First-principles data

crystal & space group & theory & E$_{form}$ [eV/atom] & measured \\
\hline
CsBiHf2O6 & Pmm2 & DFT (r2SCAN) & -2.81 & - \\
V$_{2}$MoO$_{6}$F$_{4}$ & #4 & r2SCAN+rVV10 & -2.54 & - \\
NaMn$_{2}$O$_{3}$(OH) & #7 & r2SCAN+U+rVV10 & -1.85 & - \\
inverse spinel Mn$_{2}$FeO$_{4}$ & #74 & r2SCAN+U & -1.92 & - \\
Lu2TeO6 & P321 & r2SCAN+rVV10 & -2.81 & - \\
chalcopyrite BeGeP$_{2}$ & - & DFT (r2SCAN) & -0.34 & - \\
Th2IrCl2 & P-3m1 & HSE06+D3 & -1.64 & - \\
NiRuAs (nickel ruthenium arsenide) & #129 & DFT (PBE) & -0.11 & - \\
ThSiTe & #139 & DFT (PBE) & -0.89 & - \\
FeF$_{3}$ (iron trifluoride) & #182 & DFT (r2SCAN) & -2.60 & FeF3 (R-3c): formation enthalpy = -2.63 eV/atom \\
Mo$_{2}$BC (molybdenum borocarbide) & #63 & DFT (PBE) & -0.27 & - \\
TbRhZn intermetallic & #62 & DFT (PBE) & -0.71 & - \\
Cd$_{2}$GeSiP$_{4}$ & #82 & DFT (r2SCAN) & -0.23 & - \\
TlAgTe & P4/nmm & DFT (r2SCAN) & -0.25 & TlAgTe (Pnma): formation enthalpy = -64 kJ/mol, or -0.22 eV per atom (at 298 K, by electromotive force measurements) \\
HgI2 & R-3m & r2SCAN+D4 & -0.20 & HgI2 (P42/nmc): formation enthalpy = -25 kcal/mol \\
Cu2PdCl4 & P4/mcc & r2SCAN+rVV10 & -0.64 & - \\